Within r2SCAN, ordered NiZnP<sub>0.5</sub>As<sub>0.5</sub> (P4mm) is found to have a density of states within about 0.2 eV of the Fermi level of 0.413 states/eV per atom.
NbTi<sub>3</sub>O<sub>8</sub> (P2/m) was studied in SevenNet-l3i5 (machine-learned potential), where its energy relative to the C2/m structure equals -0.40 meV/atom.
sphalerite (ZnS) was studied in PBEsol, where its mean electronic relative permittivity equals 6.079, its long-wavelength refractive index (mean over directions) equals 2.466 and its birefringence (extraordinary less ordinary index) equals 0.000. In experiments on it, the electronic permittivity is 5.07 (zincblende) and the refractive index is 2.4 (β). In experiments on ZnS (wurtzite, P63mc), the size of the birefringence is 0.02.
ScInN2 (R-3m) was studied in PBE, where its formation energy equals -0.96 eV/atom.
ordered W<sub>0.875</sub>Mo<sub>0.125</sub> (C2/m) (+1.2% biaxial strain in the (001) plane) was studied in r2SCAN, where its density of states within about 0.2 eV of the Fermi level equals 0.433 states/eV per atom, its energy relative to the unstrained cell equals 7.930 meV/atom and its mean in-plane stress, positive in tension equals 6.410 GPa.
Within PET-MAD-S 1.6+D3(BJ) (machine-learned potential), BeBr2 (Ibam) is found to have a volume of 26.6 Å³/atom. Experiment gives it a volume of 26.77 Å³/atom (diffraction).
Within rSCAN, Mn3Co3GaGe (P4mm) is found to have a net magnetic moment of 1.53 μB/atom.
IrCo<sub>2</sub>NiCu<sub>4</sub> (P4/mmm) was studied in PET-OMat-S (machine-learned potential), where its lowest optical phonon at the zone centre (negative if imaginary) equals 89.45 cm⁻¹.
Pd3Cd3P2 (Pm) was studied in PET-OMAD-S (machine-learned potential), where its bulk modulus equals 103 GPa.
In<sub>2</sub>AlSb<sub>3</sub> (P-3m1) was studied in vdW-DF-C09 (remark: doubtful: it includes the strain energy of another functional's geometry), where its formation energy equals 0.00 eV/atom.
Within LDA, geikielite (MgTiO<sub>3</sub>) (remark: doubtful) is found to have a hole mass (harmonic mean over directions) of 1.999 m_e.
Within HSE06@PBE, Ge<sub>3</sub>SO<sub>6</sub> (Cmcm) is found to have a calculated smallest direct gap of 3.969 eV.